Ca3SiSe (Imma) (-3% biaxial strain in the (001) plane) was studied in r²SCAN, where its longest distance from Si to its first shell of neighbours equals 3.027 Å and its strain normal to the (001) plane equals 2.627 %.
Within GGA-PBEsol, orthorhombic Te₂V₂O₉ (Fdd2) is found to have a lattice constant a of 6.753 Å, a lattice constant b of 28.00 Å, a lattice constant c of 7.051 Å, a density of 4.993 g/cm³, a mean distance to the nearest neighbour of 1.786 Å and a shortest distance from Te to its first shell of neighbours of 1.895 Å. When it is measured, a = 6.794, b = 28.01, c = 7.218 Å (diffraction, on the paper's own axes).
monoclinic HfPtSe₄ (C2/m) (+2% (100) biaxial strain) was studied in DFT-LDA, where its volume equals 22.3 Å³ per atom.
hexagonal TiSiC₂ (P6₃mc) was studied in HSE, where its calculated band gap equals 1.96 eV.
zincblende indium antimonide was studied in GGA-PBE, where its formation energy equals -0.12 eV per atom. Measurements on it find a formation enthalpy of -30.5 kJ/mol (298.15 K).
L10 AgAu (P4/mmm) (+2% axial strain in the [100] direction) was studied in r2SCAN+D4, where its density of states within about 0.2 eV of the Fermi level equals 0.273 states/eV per atom and its mean Fermi velocity equals 13.08 10⁵ m/s.
trigonal NbW₃S₇Se (P3m1) was studied in GFN1-xTB (tight binding), where its volume equals 17.1 Å³ per atom.
Within SCAN, hexagonal ZrTiN₂ (P6̄m2) (initial space group P3m1) is found to have a density of states within about 0.2 eV of the Fermi level of 0.277 states/eV per atom and an energy relative to the P-6m2 structure of 0.00 meV/atom.